{"formula": "Al1 As1 P1 Tl1", "sg": "P3m1, trigonal", "case": "(11-20) surface, 6.2 Å thick", "xc": "DFT-PBEsol", "specific surface energy [J m⁻²]": 0.59}
{"formula": "Ru3 Ta2 Ti1", "sg": "P4/mmm, tetragonal", "case": "(101) surface, 8.7 Å thick", "xc": "DFT-PBEsol", "specific surface energy [J m⁻²]": 2.95}
{"formula": "Al1 Cu1 Ti2", "sg": "P4/mmm, tetragonal", "case": "neutral titanium-on-copper antisite, 32-atom supercell, elemental reference states", "xc": "DFT (LDA)", "remark": "doubtful: it includes the strain energy of another functional's geometry", "formation energy [eV]": 0.74}
{"formula": "C2 Ta1 V1", "sg": "R-3m, rhombohedral", "case": "substitutional titanium impurity at the tantalum site, substituted fraction x = 1/7", "xc": "DFT-r2SCAN", "DOS near E_F (about ±0.4 eV) [states/eV per atom]": 0.404}
{"formula": "Ag1 Bi1 Cl2 S1", "sg": "Cmcm, orthorhombic", "xc": "DFT-PBE", "enthalpy of formation [eV per atom]": -0.63}
{"formula": "hexagonal NiSe", "sg": "P63/mmc", "case": "Fe substituting for Ni, 1 in 16", "xc": "DFT (LDA)", "remark": "doubtful", "DOS near E_F (about ±0.4 eV) [states/eV per atom]": 0.707}
{"formula": "CrVSe2Te2", "sg": "P-6m2", "xc": "DFT (LDA)", "DOS near E_F (about ±0.4 eV) [states/eV per atom]": 0.637, "spin polarization near the Fermi level [%]": -8.75, "max. atomic spin moment m_s [μ_B]": 1.009}
{"formula": "CsCl-type TiFe", "case": "(110) surface, 12.4 Å thick", "xc": "r2SCAN+rVV10", "work function [eV]": 4.63}
{"formula": "Pt1 Re2 Ru1 Si2", "sg": "Pmn21, orthorhombic", "case": "neutral silicon vacancy defect (next to 3 Pt, 5 Re and 1 Ru), cell size N_atoms = 24", "xc": "DFT-PBEsol", "mean outward NN displacement Δr around the defect [angstrom]": -0.123, "maximum atomic displacement in the host lattice [angstrom]": 0.517}
{"formula": "Al2 In2 N3 P1", "sg": "Cm, monoclinic", "case": "(010) surface, 3.5 Å thick", "xc": "DFT-PBEsol", "mean nearest-neighbour (NN) spacing [angstrom]": 1.918, "distance between the top and bottom atomic planes of the slab [angstrom]": 3.127, "smallest interatomic separation [angstrom]": 1.776}
{"formula": "orthorhombic magnesium silicon nitride", "sg": "Pna21, orthorhombic", "xc": "DFT-PBEsol", "theoretical largest eigenvalue gap in the neighborhood of the Fermi level [eV]": 3.841, "theoretical HOMO-LUMO gap [eV]": 3.841, "lab value": "band gap = 5.6 eV (wurtzite-type superstructure, orthorhombic, powder, X-ray absorption and emission spectroscopy)"}
{"formula": "trigonal tellurium", "xc": "PET-OMat-S (machine-learned potential)", "volume per atom [Å³/atom]": 35.2, "lab value": "volume = 34.00 Å³/atom (diffraction)"}